First-principles data

crystal & symmetry & system & functional & remark & top zone-centre optical mode [1/cm] & observed \\
\hline
3C-SiC & F-43m & -2% uniaxial strain along [001] & PBEsol & without LO-TO splitting & 797 & unstrained SiC (3C (zinc blende), F-43m): highest zone-centre phonon = 797.5 cm⁻¹ (292 K, FTIR reflectance) \\
cubic K$_{3}$Bi & - & - & PBEsol & without LO-TO splitting & 112 & - \\